DFT results

cubic ZrOs (space group Pm3̄m) by DFT-LDA → density of states within about 0.2 eV of the Fermi level 0.247 states/eV per atom
rock salt LaS (space group Fm3̄m) by DFT (PBE) → density of states within about 0.2 eV of the Fermi level 0.562 states/eV per atom, mean Fermi velocity 7.008 10⁵ m/s, Drude plasma energy (mean over directions) 5.848 eV, resistivity times mean free path, ρλ (mean over directions) 10.92 10⁻¹⁶ Ω m²
trigonal Ti₄Mo₂CN (space group P3̄m1) by r2SCAN meta-GGA → density of states within about 0.2 eV of the Fermi level 0.812 states/eV per atom
AgCuSn (space group R3m) by r2SCAN meta-GGA → density of states within about 0.2 eV of the Fermi level 0.317 states/eV per atom, mean Fermi velocity 9.785 10⁵ m/s
tetragonal VZr₂N₃ (space group I4/mmm) by r2SCAN meta-GGA (remark: not the ground state) → density of states within about 0.2 eV of the Fermi level 0.372 states/eV per atom, spin polarisation near the Fermi level 41.47 %, largest spin moment on one atom 2.026 μB
TaW2Mo (space group F-43m) by r2SCAN meta-GGA → density of states within about 0.2 eV of the Fermi level 0.401 states/eV per atom, mean Fermi velocity 7.593 10⁵ m/s, Drude plasma energy (mean over directions) 7.125 eV, resistivity times mean free path, ρλ (mean over directions) 8.933 10⁻¹⁶ Ω m²
Ta2W3 (space group R-3m) by r2SCAN meta-GGA → density of states within about 0.2 eV of the Fermi level 0.393 states/eV per atom, Drude plasma energy (mean over directions) 5.904 eV, Drude plasma energy (in the basal plane) 6.124 eV, Drude plasma energy (along c) 5.439 eV, resistivity times mean free path, ρλ (mean over directions) 11.25 10⁻¹⁶ Ω m², resistivity times mean free path, ρλ (in the basal plane) 10.57 10⁻¹⁶ Ω m²
hexagonal LaPd₂ (space group P6/mmm) by r2SCAN meta-GGA → density of states within about 0.2 eV of the Fermi level 0.546 states/eV per atom, mean Fermi velocity 4.619 10⁵ m/s, Drude plasma energy (mean over directions) 4.037 eV, Drude plasma energy (in the basal plane) 4.316 eV, Drude plasma energy (along c) 3.412 eV, resistivity times mean free path, ρλ (mean over directions) 16.52 10⁻¹⁶ Ω m²
NbWGe4 (space group P4/mmm) by DFT (PBEsol) → density of states within about 0.2 eV of the Fermi level 0.305 states/eV per atom, Drude plasma energy (mean over directions) 3.918 eV, Drude plasma energy (in the basal plane) 4.414 eV, Drude plasma energy (along c) 2.665 eV, resistivity times mean free path, ρλ (mean over directions) 19.25 10⁻¹⁶ Ω m², resistivity times mean free path, ρλ (in the basal plane) 15.13 10⁻¹⁶ Ω m²
trigonal YAl₂Si₂ (space group P3̄m1) by PBE+SOC → density of states within about 0.2 eV of the Fermi level 0.320 states/eV per atom
half-Heusler MgAuSn by DFT-LDA → density of states within about 0.2 eV of the Fermi level 0.333 states/eV per atom, mean Fermi velocity 10.26 10⁵ m/s
Ti2HfC2N (space group I4mm), on the lattice of Ti2VC2N by r2SCAN meta-GGA → density of states within about 0.2 eV of the Fermi level 0.224 states/eV per atom, Drude plasma energy (mean over directions) 5.527 eV, Drude plasma energy (in the basal plane) 5.431 eV, Drude plasma energy (along c) 5.713 eV, resistivity times mean free path, ρλ (mean over directions) 11.62 10⁻¹⁶ Ω m², resistivity times mean free path, ρλ (in the basal plane) 11.88 10⁻¹⁶ Ω m²
trigonal CuRh (space group P3̄m1) by DFT (PBEsol) → density of states within about 0.2 eV of the Fermi level 1.098 states/eV per atom, mean Fermi velocity 3.377 10⁵ m/s, Drude plasma energy (mean over directions) 6.194 eV, Drude plasma energy (in the basal plane) 6.443 eV, Drude plasma energy (along c) 5.665 eV, resistivity times mean free path, ρλ (mean over directions) 6.633 10⁻¹⁶ Ω m²
tetragonal Pt₂GeSi (space group P4mm) by DFT (PBE) → density of states within about 0.2 eV of the Fermi level 0.156 states/eV per atom, mean Fermi velocity 8.050 10⁵ m/s
hexagonal Be (space group P6₃/mmc), under an applied pressure of 5 GPa by DFT-LDA → density of states within about 0.2 eV of the Fermi level 0.058 states/eV per atom, Drude plasma energy (mean over directions) 5.701 eV, Drude plasma energy (in the basal plane) 6.107 eV, Drude plasma energy (along c) 4.787 eV, resistivity times mean free path, ρλ (mean over directions) 19.11 10⁻¹⁶ Ω m², resistivity times mean free path, ρλ (in the basal plane) 17.01 10⁻¹⁶ Ω m²
L12 HfRh₃, (001) biaxial strain, ε = -1.2% by r2SCAN meta-GGA → density of states within about 0.2 eV of the Fermi level 0.789 states/eV per atom, mean Fermi velocity 4.702 10⁵ m/s, Drude plasma energy (mean over directions) 6.167 eV, Drude plasma energy (in the basal plane) 6.233 eV, Drude plasma energy (along c) 6.031 eV, resistivity times mean free path, ρλ (mean over directions) 7.343 10⁻¹⁶ Ω m²
IrCuAl2 (space group P4/mmm) by DFT (PBE) → density of states within about 0.2 eV of the Fermi level 0.276 states/eV per atom, mean Fermi velocity 7.049 10⁵ m/s
hexagonal LaAlSi (space group P6̄m2), keeping the SrAlSi lattice by DFT (PBE) (remark: doubtful) → density of states within about 0.2 eV of the Fermi level 0.319 states/eV per atom
tetragonal ZrS (space group P4/nmm), applied [100]–[001] shear of +6.75% by AM05 → density of states within about 0.2 eV of the Fermi level 0.649 states/eV per atom, energy relative to the unstrained cell 8.725 meV/atom, shear stress 2.508 GPa
delta′-NbN (space group P6₃/mmc) by DFT (PBEsol) → density of states within about 0.2 eV of the Fermi level 0.200 states/eV per atom, mean Fermi velocity 4.758 10⁵ m/s, Drude plasma energy (mean over directions) 3.487 eV, Drude plasma energy (in the basal plane) 3.255 eV, Drude plasma energy (along c) 3.911 eV, resistivity times mean free path, ρλ (mean over directions) 20.57 10⁻¹⁶ Ω m² [experimental value: NbN (Fm-3m): plasma energy = 7.17 eV (film, 295 K, Drude-Lorentz fit to published optical spectra), plasma energy = 10.6 eV (film, ellipsometry), plasma energy = 9.15 eV (film, Drude-Lorentz fit to a published dielectric function)]
tetragonal ZrAu₂ (space group I4/mmm) by DFT (PBE) → density of states within about 0.2 eV of the Fermi level 0.587 states/eV per atom, mean Fermi velocity 2.422 10⁵ m/s
fluorite-type CoSi₂ (space group Fm3̄m), under an applied pressure of 5 GPa by LDA (VWN) → density of states within about 0.2 eV of the Fermi level 0.329 states/eV per atom, mean Fermi velocity 7.693 10⁵ m/s
hexagonal AuInO₂ (space group P6₃/mmc) by DFT-LDA (remark: doubtful) → density of states within about 0.2 eV of the Fermi level 0.044 states/eV per atom
tetragonal Rh₃Ag (space group P4/mmm) by DFT (PBE) → density of states within about 0.2 eV of the Fermi level 1.089 states/eV per atom, mean Fermi velocity 3.747 10⁵ m/s